Simulation summary

Calculations on La3Mn2Ga3O12 (R3) with DFT-r2SCAN yield a formation energy from the elements of -2.7 eV/atom.
With r2SCAN+rVV10, we obtain for PtTaTe5 (Cmcm) a density ρ of 8.52 g/cm3, a formation energy ΔEcp relative to the most competing phases of -9 meV atom⁻¹, a cohesive energy per atom of 4.24 eV/atom and a density of states at the Fermi energy of 0.20 per eV per atom.
Calculations on Ba12Cl5F19 (P-62m) with DFT-r2SCAN yield a total magnetic moment per atom of 0.0 μB per atom.
Calculations on LaOs2O6 (P21/m) with DFT-r2SCAN yield a density ρ of 9.07 g/cm3, a formation energy ΔEcp relative to the most competing phases of 27 meV atom⁻¹, a cohesive energy per atom of 6.01 eV/atom and a density of states at the Fermi energy of 0.31 per eV per atom.
When RbClO4 (Pnma) is measured, the volume is 16.82 Å³/atom (diffraction). With DFT-r2SCAN, we obtain for RbClO4 (I41/amd) an average volume per atom of 16 Å3/atom.
Calculations on CrFe2AlGe2 (Cmmm) with DFT-r2SCAN yield a density ρ of 6.14 g/cm3, a formation energy ΔEcp relative to the most competing phases of 143 meV atom⁻¹, a cohesive energy per atom of 4.00 eV/atom and a density of states at the Fermi energy of 0.47 per eV per atom.
Calculations on EuSi2O2N2 (Cmc21) with DFT-r2SCAN yield a formation energy from the elements of -2.2 eV/atom.
Calculations on Gd3Pd2N3 (I4/mmm) with DFT-PBE yield an average volume per atom of 16 Å3/atom.
Calculations on TbCuBe (Imma) with DFT-r2SCAN yield a density ρ of 8.04 g/cm3, a formation energy ΔEcp relative to the most competing phases of 179 meV atom⁻¹ and a density of states at the Fermi energy of 0.61 per eV per atom.
In experiments on MnWO4 (P2/c), the ordered moment is 4.42 μB (for Mn). With DFT-PBE, we obtain for manganese tungstate (P63mc) a largest atomic magnetic moment of 3.83 Bohr magnetons, a μ0M of 0.00 T and an energy of the lowest non-ferromagnetic order relative to the ferromagnetic state of -27 meV per magnetic atom.
With DFT-r2SCAN, we obtain for LaGdO2Cl2 (P4mm) a formation energy from the elements of -3.4 eV/atom.
Calculations on Na2AuBi (F-43m) with DFT-r2SCAN yield a bulk modulus B0 of 32 GPa.
With DFT-r2SCAN, we obtain for BaLaTiMoO6 (Pc) a largest atomic magnetic moment of 1.39 Bohr magnetons, a μ0M of 0.00 T and an energy of the lowest non-ferromagnetic order relative to the ferromagnetic state of -99 meV per magnetic atom.
With PBEsol+DMFT at 600 K with a fixed double counting, paramagnetic, we obtain for Co3PtH (Pm-3m) (double counting: fixed, kelvin: 600) a DMFT gap in the paramagnetic phase of 0.0 eV, a correlation-induced mass enhancement calculated with DMFT of 2.3, a γ per formula unit (DMFT) of 76.5 mJ/(mol K²), a largest persistent on-site moment along one axis in the paramagnetic DMFT solution of 0.9 Bohr magnetons and a largest instantaneous local magnetic moment along one axis from DMFT of 1.64 Bohr magnetons.
With r2SCAN+rVV10, we obtain for K2NiF6 (Fm-3m) a density ρ of 3.33 g/cm3 and a cohesive energy per atom of 3.87 eV/atom.
With r2SCAN+rVV10, we obtain for ThCoGaH2 (P-6m2) a formation energy from the elements of -0.4 eV/atom.
With DFT-PBE, we obtain for Lu7Pt2S2 (Imm2) an average volume per atom of 23 Å3/atom.
Calculations on RbVF6 (Fm-3m) with DFT-r2SCAN yield a formation energy from the elements of -3.1 eV/atom.
Calculations on Nb2BS2 (R-3m) with DFT-PBE yield a theoretical band gap Eg of 0.0 eV.
With DFT-PBE, we obtain for HgNiMn2O6 (R-3) an average volume per atom of 11 Å3/atom.
Calculations on TaMnB (P-62m) with DFT-PBE yield a formation energy from the elements of -0.6 eV/atom.
Calculations on Rb6C36ClF5 (Pm) (no spin) with r2SCAN+rVV10 yield a formation energy from the elements of -0.7 eV/atom.
Experiment gives FePt (P4/mmm) a net moment of 1.7 μB/atom. Calculations on L10 iron platinum with DFT-PBE yield a total magnetic moment per atom of 1.6 μB per atom.
Calculations on Ra2BaTeS2 (P-3m1) with the RPA on the volume (on PBEsol's orbitals) yield a V0 (RPA) of 37.71 Å3/atom.
With r2SCAN+U, we obtain for FeZrF6 (P-1) a total magnetic moment per atom of 0.0 μB per atom.
With r2SCANh, we obtain for TlBa2TaO6 (I4/m) an average volume per atom of 15 Å3/atom.
Calculations on Ba4Zr3TiO12 (P4/mmm) with DFT-HSE06 yield a theoretical band gap Eg of 3.4 eV.
With DFT-PBE, we obtain for Cs4PbMnSe4 (I-4) a density ρ of 4.68 g/cm3, a formation energy ΔEcp relative to the most competing phases of 66 meV atom⁻¹ and a cohesive energy per atom of 2.88 eV/atom.
With DFT-r2SCAN, we obtain for KTl2CrF6 (Fm-3m) a density ρ of 5.99 g/cm3, a formation energy ΔEcp relative to the most competing phases of -18 meV atom⁻¹ and a cohesive energy per atom of 4.05 eV/atom.
Calculations on Rb2PdTe2 (Immm) with DFT-r2SCAN yield a formation energy from the elements of -0.9 eV/atom.
Calculations on K3TaMn2P4 (Cm) with r2SCAN+rVV10 yield a formation energy from the elements of -0.6 eV/atom.
Calculations on Ca2YRuO6 (Cmc21) with DFT-r2SCAN yield a density ρ of 4.40 g/cm3, a formation energy ΔEcp relative to the most competing phases of 168 meV atom⁻¹ and a cohesive energy per atom of 5.73 eV/atom.